Calculated properties

Within r2SCAN meta-GGA, ZrTa2C3 [P-3m1] is found to have a volume per atom of 12 Å³/atom.
trigonal SnSi3 [P3m1] (under biaxial strain of -2% in the (0001) plane) was studied in DFT (PBE), where its volume per atom equals 23 Å³/atom.
In the lab, NaCl (Fm-3m) at ambient pressure shows a volume of 22.19 Å³/atom (diffraction). Within PET-MAD-S 1.6 (machine-learned potential), rock-salt NaCl (at 8 GPa) is found to have a volume per atom of 18 Å³/atom.
Measurements on unstrained PdTe (P63/mmc) find a volume of 21.17 Å³/atom (diffraction). Within PET-OMat-S (machine-learned potential), hexagonal PdTe (-1.2% [0001] uniaxial strain) is found to have a volume per atom of 22 Å³/atom.
Measurements on Cu (Fm-3m) find a volume of 11.79 Å³/atom (293 K, diffraction). fcc Cu was studied in GFN1-xTB (tight binding), where its volume per atom equals 14 Å³/atom.
When MgB2 (P6/mmm) is measured, the volume is 9.68 Å³/atom (diffraction). AlB2-type MgB2 [P6/mmm] was studied in revPBE+D3(BJ), where its volume per atom equals 9 Å³/atom.
Experimentally, unstrained BP (F-43m) has a volume of 11.77 Å³/atom (diffraction). c-BP (+1.5% [111] uniaxial strain) was studied in MACE-MPA-0 (machine-learned potential), where its volume per atom equals 12 Å³/atom.
Within PET-OMat-S (machine-learned potential), tetragonal AlScN2 [P4/nmm] (under biaxial strain of +2.4% in the (001) plane) is found to have a volume per atom of 10 Å³/atom.
When unstrained GeO2 (P42/mnm) is measured, the volume is 9.22 Å³/atom (diffraction). Within rigid-ion Morse (force field), rutile GeO2 (under biaxial strain of -1.2% in the (001) plane) is found to have a volume per atom of 9 Å³/atom.
As measured, unstrained Li2Se (Fm-3m) has a volume of 18.05 Å³/atom (diffraction). antifluorite Li2Se (-1.6% [001] uniaxial strain) was studied in DFT (PBE), where its volume per atom equals 18 Å³/atom.
InTi2C MAX phase (at 7.5 GPa) was studied in DFT (PBEsol), where its volume per atom equals 14 Å³/atom.
In the lab, unstrained AuLi3 (Fm-3m) shows a volume of 15.64 Å³/atom (diffraction). Within SCAN, cubic AuLi3 [Fm-3m] (-3% [001] uniaxial strain) is found to have a volume per atom of 15 Å³/atom.
When SrGa4 (I4/mmm) is measured, the volume is 21.19 Å³/atom (diffraction). SrGa4 [Fmmm] was studied in DFT (PBE), where its volume per atom equals 22 Å³/atom.
Experimentally, Cs2SiF6 (Fm-3m) has a volume of 19.52 Å³/atom (diffraction). Within DFT (PBEsol), cubic Cs2SiF6 [Fm-3m] is found to have a volume per atom of 19 Å³/atom.
In the lab, unstrained Ta2C (P-3m1) shows a volume of 13.77 Å³/atom (293 K, diffraction). α-Ta2C [P-3m1] (under biaxial strain of -1.2% in the (0001) plane) was studied in RPBE, where its volume per atom equals 14 Å³/atom.
cubic RuPdGe [F-43m] was studied in rVV10, where its volume per atom equals 17 Å³/atom.